Calculated properties

PET-OMat-S (machine-learned potential) gives Sc4Fe3Pd (Cmmm) (remark: doubtful: it relaxed to a cell whose proportions differ from the given one's by over 8%) a volume per atom of 16 Å³/atom. HSE06 predicts that HfNbZn6 (P4/mmm) has a volume per atom of 16 Å³/atom. SevenNet-0 (machine-learned potential) predicts that V3C2 (Cmcm) has a volume per atom of 10 Å³/atom. r2SCAN gives Cu4In3Bi (Pmm2) a volume per atom of 19 Å³/atom. PBEsol gives chalcopyrite magnesium germanium arsenide (external pressure of 1 GPa) a volume per atom of 24 Å³/atom. r2SCAN predicts that Ga2SiO5 (Cmcm) has a volume per atom of 10 Å³/atom. SevenNet-0 (machine-learned potential) predicts that ordered Si0.5Ge0.5O2 (Cmmm) has a volume per atom of 9 Å³/atom. PET-OMat-S (machine-learned potential) gives CsVBr6 (F-43m) a volume per atom of 41 Å³/atom. GFN1-xTB (tight binding) gives hexagonal-diamond Ge (P63/mmc) a volume per atom of 24 Å³/atom. Measurements on Ge (Fd-3m) find a volume of 22.63 Å³/atom (298 K, diffraction). HSEsol predicts that Ca5Cd (C2/m) (remark: doubtful: it relaxed to a cell whose proportions differ from the given one's by over 8%) has a volume per atom of 38 Å³/atom. PET-OMat-S (machine-learned potential) gives TaCo (Immm) a volume per atom of 14 Å³/atom. PBEsol predicts that SrPtGe3 (I4mm) has a volume per atom of 20 Å³/atom. PBEsol gives silicon dioxide (SiO2) (P212121) (biaxial ε∥ = +2%, (010) plane) a volume per atom of 16 Å³/atom. Measurements on unstrained SiO2 (P3221) find a volume of 12.56 Å³/atom (diffraction). r2SCAN gives Ga5Al2P5Sb2 (R3m) a volume per atom of 23 Å³/atom. r2SCAN gives Sn4CSi3 (Amm2) a volume per atom of 24 Å³/atom. PBEsol predicts that Ni2AgCu5 (C2/m) (+3% axial strain in the [001] direction) has a volume per atom of 12 Å³/atom.